The (110) surface of CsBeCl3 (space group C2/m) (7.0 Å film) was studied in PET-OMat-S (machine-learned potential), where its surface energy σ equals 0.1 J m-2.
Ti2Ta2CoRu3Al8 (space group Fmm2) was studied in r²SCAN, where its average distance d_avg from Ru to the 12 nearest atoms equals 2.682 Å.
Re substituting for Au in NbAu2 (space group P6/mmm) (16.7% Re) was studied in WC, where its N(E) within ~0.4 eV of EF equals 0.821 states/eV per atom.
tetragonal NbCu2Zn3 (110) (space group P4/mmm) (4.0 Å thick film) was studied in HSE06, where its E_vac − EF equals 4.2 eV.
Within HSE06, a film, in (100) orientation, of CaMgSb2 (~9 Å thick ({100} of the parent tetragonal lattice), outermost Mg replaced by Li) (remark: doubtful: this k-mesh is coarse for a metal) is found to have an E_vac − EF of 3.9 eV.
Within HISS, the point defect Mn_Fe (next to 8 Fe) in cubic Fe5Si3 (space group Im-3m) (x_Mn = 10%) is found to have a N(E) within ~0.4 eV of EF of 0.154 states/eV per atom, an electron spin polarization in an energy window around EF of 98.95 %, a net magnetic moment of the simulation cell (spin only) of 7 μ_B and a largest local spin magnetic moment μ_spin of 3.481 μ_B.
tetragonal Ba2HfSe4 (space group I4/mmm) was studied in r2SCAN+D3(BJ), where its me* equals 0.23 mₑ.
Within HSE06, tetragonal Sc5Ag4Zn (space group P4/mmm) (remark: doubtful: it includes the strain energy of another functional's geometry) is found to have a formation enthalpy of -0.3 eV/atom.
Within TASK, a 2D slab of rhombohedral Th2S2SeH2 (space group R-3m) (layer number N = 1) is found to have a me* of 0.84 mₑ.
The point defect Y_Nb (site 3 of 3) in orthorhombic Nb5Si3 (space group Fmmm) (1-in-20 replacement) was studied in r²SCAN, where its substitutional energy equals 0.9 eV.
Within PBEsol, tetragonal Y4CSn2 (space group I4/mmm) is found to have a bulk modulus of 73 GPa.
Within PBEsol, the neutral point defect Va_Ga (6-fold site) in monoclinic Ca3Cu2Ga9 (space group C2/m) (28-atom supercell, referenced to the pure elements) is found to have a ΔEf of 1.2 eV.
Within PBEsol, orthorhombic Ti3MoIr (space group Cmcm) is found to have a bulk modulus of 185 GPa.
Within PBE0, P substituting for Sb in zinc-blende GaSb (space group F-43m) (1 in 16) is found to have a calculated maximum gap around the Fermi energy of 1.525 eV and a calculated energy gap between occupied and unoccupied states of 1.525 eV. In experiments on undoped GaSb (zincblende, F-43m), the band gap is 0.81 eV (4 K).
Within LDA, orthorhombic Cs2ZnCl2F3 (space group Cmmm) is found to have an atomic volume of 21 Å³/atom.
Within HSE06, the neutral point defect Ca_i in hexagonal Ca3Mg4 (space group P63/m) (in the magnesium-rich limit, using a cell of 28 atoms) (remark: doubtful: it includes the strain energy of another functional's geometry) is found to have a ΔEf of 1.2 eV.
Within BEEF-vdW, Ge substituting for Nb in 1T-NbS2 (space group P-3m1) (1 in 9) is found to have a N(E) within ~0.4 eV of EF of 0.483 states/eV per atom.
orthorhombic WMoRu5Co (space group Amm2) was studied in r2SCAN+rVV10, where its N(E) within ~0.4 eV of EF equals 0.868 states/eV per atom.
rhombohedral Sr3Nb2O8 (space group R-3m) was studied in LDA, where its calculated VBM–CBM gap equals 4.3 eV.
Within SG4, tetragonal Zn2OSe (110) (space group I-42d) (5.4 Å thick film) (remark: doubtful: it includes the strain energy of another functional's geometry) is found to have a surface energy σ of 0.5 J m-2.
Within HSE06, tetragonal NiCu4 (space group I4/mmm) is found to have a calculated VBM–CBM gap of 0.0 eV. In experiments on Cu0.8Ni0.2 (alloy), the band gap is 0 eV (metallic, no gap).
Within MS0, orthorhombic SrPd4Si (space group Pmma) is found to have a N(E) within ~0.4 eV of EF of 0.343 states/eV per atom.
Mn4CuAl5 (space group P4/mmm) was studied in HSE06, where its N(E) within ~0.2 eV of EF equals 0.311 states/eV per atom, its electron spin polarization in an energy window around EF equals -28.46 % and its largest local spin magnetic moment μ_spin equals 3.470 μ_B.
Within SOGGA, B1 CdO (001) (7.1 Å thick film) is found to have an absorptance of the freestanding film at 589 nm of 2.928 % and an absorptance of the freestanding film at 193 nm of 6.791 %.